Simulation summary

Experimentally, HgSe (F-43m) at ambient pressure has a volume of 28.07 Å³/atom (diffraction). With AM05, we obtain for tiemannite (mercury selenide) (at 4 GPa) a volume of 27.2 Å³/atom.

Calculations on hcp zinc (at 15 GPa) with PBEsol yield a relative volume change of -11.72 %.

Calculations on tetragonal SnGe$_{4}$Pb (No. 119) with PET-OMAD-S (machine-learned potential) yield a frequency of the lowest Γ-point optical mode (negative values denote imaginary frequencies) of 35.71 cm⁻¹.

With GFN1-xTB (tight binding), we obtain for cubic BAs (F-43m) (-1.6% biaxial strain in the (111) plane) a direction-averaged hole mass m$_{h}$ (harmonic mean) of 0.212 mₑ, a strain-induced change in total energy of 8.721 meV per atom and a mean in-plane stress (negative in compression) of -6.911 GPa.

With PBEsol, we obtain for rhombohedral TaTiC$_{2}$ (No. 166) a DOS near E$_{F}$ (about ±0.2 eV) of 0.294 states/eV per atom, a mean Fermi velocity ⟨v$_{F}$⟩ of 6.757 10⁵ m/s, a G$_{H}$ of 219.7 GPa, a modulus of elasticity (Hill average) of 530.3 GPa, a C$_{11}$ of 591.6 GPa and a C$_{12}$ of 149.2 GPa.

As measured, ZnTe (sphalerite, F-43m) at ambient pressure has a band gap of 2.25 eV (at Γ). With HSE06@PBE, we obtain for ZnTe (F-43m) (at 3 GPa) a calculated min. direct gap of 2.501 eV.

Calculations on cubic CoCuAl$_{2}$ (No. 225) with PW91 yield a DOS near E$_{F}$ (about ±0.2 eV) of 0.512 states/eV per atom and a mean Fermi velocity ⟨v$_{F}$⟩ of 5.579 10⁵ m/s.

With r2SCAN, we obtain for RuIrAgCu (P3m1) a B$_{0}$ of 205 GPa.